Simulation summary

We ran rVV10 on L10 PdZn (P4/mmm) (+0.8% uniaxial strain along [001]) (remark: without LO-TO splitting) and found that its highest phonon wavenumber at q = 0 (without LO–TO splitting) is 191 cm⁻¹. When VC (P-6m2) (+1% biaxial strain in the (0001) plane) is calculated with r2SCAN (remark: without LO-TO splitting), the highest phonon wavenumber at q = 0 (without LO–TO splitting) is 507 cm⁻¹. We ran PBE on wurtzite CdO (P63mc) (+2% biaxial strain in the (11-20) plane) (remark: without LO-TO splitting) and found that its highest phonon wavenumber at q = 0 (without LO–TO splitting) is 430 cm⁻¹. In the lab, unstrained CdO (rocksalt, Fm-3m) shows a highest zone-centre phonon of 262 cm⁻¹ (infrared measurements). We ran PET-OMAD-S (machine-learned potential) on BaLaAl8 (#65) (remark: without LO-TO splitting) and found that its highest phonon wavenumber at q = 0 (without LO–TO splitting) is 363 cm⁻¹. We ran PET-OMat-S (machine-learned potential) on Ga2AlP2As (P3m1) (remark: without LO-TO splitting) and found that its highest phonon wavenumber at q = 0 (without LO–TO splitting) is 424 cm⁻¹. When MgCdSn8Se10 (#156) is calculated with MACE-MPA-0 (machine-learned potential) (remark: without LO-TO splitting), the highest phonon wavenumber at q = 0 (without LO–TO splitting) is 240 cm⁻¹. When ordered Ge0.1Si0.9 (#82) is calculated with GFN1-xTB (tight binding) (remark: without LO-TO splitting), the highest phonon wavenumber at q = 0 (without LO–TO splitting) is 441 cm⁻¹. When ordered Sn0.25Si0.75 (#160) ([0001] axis strained uniaxially by -1.5%) is calculated with GFN1-xTB (tight binding) (remark: without LO-TO splitting), the highest phonon wavenumber at q = 0 (without LO–TO splitting) is 471 cm⁻¹. We ran SevenNet-l3i5+D3(BJ) (machine-learned potential) on Cs2CaH2Cl2 (#123) (remark: without LO-TO splitting) and found that its highest phonon wavenumber at q = 0 (without LO–TO splitting) is 740 cm⁻¹. When rocksalt TiN ([110] axis strained uniaxially by -0.5%) is calculated with GFN1-xTB (tight binding) (remark: without LO-TO splitting), the highest phonon wavenumber at q = 0 (without LO–TO splitting) is 293 cm⁻¹. We ran PBE on ZrC (#225) (constrained to the TiC lattice) (remark: without LO-TO splitting) and found that its highest phonon wavenumber at q = 0 (without LO–TO splitting) is 638 cm⁻¹. We ran PET-OMat-S+D3(BJ) (machine-learned potential) on w-InN ([0001]–[1-100] shear strain: +2.4%) (remark: without LO-TO splitting) and found that its highest phonon wavenumber at q = 0 (without LO–TO splitting) is 554 cm⁻¹. In the lab, InN (F-43m) shows a highest zone-centre phonon of 457 cm⁻¹ (film, Raman scattering). When ordered Sn0.25Si0.75O2 (#5) is calculated with SevenNet-0 (machine-learned potential) (remark: without LO-TO splitting), the highest phonon wavenumber at q = 0 (without LO–TO splitting) is 1144 cm⁻¹. When CoSe (#194) (external pressure of 1.5 GPa) is calculated with PBEsol (remark: without LO-TO splitting), the highest phonon wavenumber at q = 0 (without LO–TO splitting) is 260 cm⁻¹. We ran PBE on B2 CaCd (#221) (remark: without LO-TO splitting) and found that its highest phonon wavenumber at q = 0 (without LO–TO splitting) is 140 cm⁻¹. We ran PET-OMat-S (machine-learned potential) on zincblende CdSe (#216) ([001] axis strained uniaxially by -1.5%) (remark: without LO-TO splitting) and found that its highest phonon wavenumber at q = 0 (without LO–TO splitting) is 156 cm⁻¹. As measured, unstrained CdSe (zincblende, F-43m) has a zone-centre TO phonon of 169 cm⁻¹ (300 K). We ran PET-OMAD-S+D3(BJ) (machine-learned potential) on ordered AlP0.5As0.5 (#160) (remark: without LO-TO splitting) and found that its highest phonon wavenumber at q = 0 (without LO–TO splitting) is 427 cm⁻¹. We ran SevenNet-l3i5 (machine-learned potential) on a 2D sheet of Sb2STe2 (remark: without LO-TO splitting) and found that its highest phonon wavenumber at q = 0 (without LO–TO splitting) is 242 cm⁻¹. When Ir2Ni6TaSi3 (Pm) is calculated with PET-OMat-S (machine-learned potential) (remark: without LO-TO splitting), the highest phonon wavenumber at q = 0 (without LO–TO splitting) is 403 cm⁻¹. We ran PET-OMat-S (machine-learned potential) on HfPd2NiSi4 (#6) (remark: without LO-TO splitting) and found that its highest phonon wavenumber at q = 0 (without LO–TO splitting) is 367 cm⁻¹. We ran PBEsol on NaHgP (#129) (remark: without LO-TO splitting) and found that its highest phonon wavenumber at q = 0 (without LO–TO splitting) is 264 cm⁻¹. When CoAg (#65) is calculated with EAM (force field) (remark: without LO-TO splitting), the highest phonon wavenumber at q = 0 (without LO–TO splitting) is 235 cm⁻¹. We ran PBEsol on Ba2LaNbO6 (#12) (remark: without LO-TO splitting) and found that its highest phonon wavenumber at q = 0 (without LO–TO splitting) is 752 cm⁻¹. We ran PET-MAD-S 1.6 (machine-learned potential) on ZrTaSi2 (#26) (remark: without LO-TO splitting) and found that its highest phonon wavenumber at q = 0 (without LO–TO splitting) is 445 cm⁻¹. When V2NbCN2 (#71) is calculated with PET-MAD-S 1.6 (machine-learned potential) (remark: without LO-TO splitting), the highest phonon wavenumber at q = 0 (without LO–TO splitting) is 673 cm⁻¹. We ran GFN1-xTB (tight binding) on ordered Sn0.125Si0.875 (#215) (-0.5% biaxial strain parallel to (001)) (remark: without LO-TO splitting) and found that its highest phonon wavenumber at q = 0 (without LO–TO splitting) is 444 cm⁻¹. When Si (#12) (+1.6% biaxial strain in (001), no Poisson relaxation) is calculated with modified Tersoff (force field) (remark: without LO-TO splitting), the highest phonon wavenumber at q = 0 (without LO–TO splitting) is 595 cm⁻¹. As measured, unstrained Si (Fd-3m) has a highest zone-centre phonon of 520 cm⁻¹ (Raman scattering). When Sr5Sb3O12 (#2) is calculated with MACE-MPA-0 (machine-learned potential) (remark: without LO-TO splitting), the highest phonon wavenumber at q = 0 (without LO–TO splitting) is 710 cm⁻¹. We ran PET-OMAD-S (machine-learned potential) on Ga3P2Bi (#119) (remark: without LO-TO splitting) and found that its highest phonon wavenumber at q = 0 (without LO–TO splitting) is 329 cm⁻¹. We ran PET-MAD-S 1.6 (machine-learned potential) on HfZrTa2S8 (#89) (remark: without LO-TO splitting) and found that its highest phonon wavenumber at q = 0 (without LO–TO splitting) is 411 cm⁻¹. We ran SevenNet-l3i5+D3(BJ) (machine-learned potential) on Cd3ZnSe2Te2 (P3m1) (remark: without LO-TO splitting) and found that its highest phonon wavenumber at q = 0 (without LO–TO splitting) is 192 cm⁻¹. When AgAs2 (I4/mcm) is calculated with MACE-MPA-0 (machine-learned potential) (remark: without LO-TO splitting), the highest phonon wavenumber at q = 0 (without LO–TO splitting) is 202 cm⁻¹.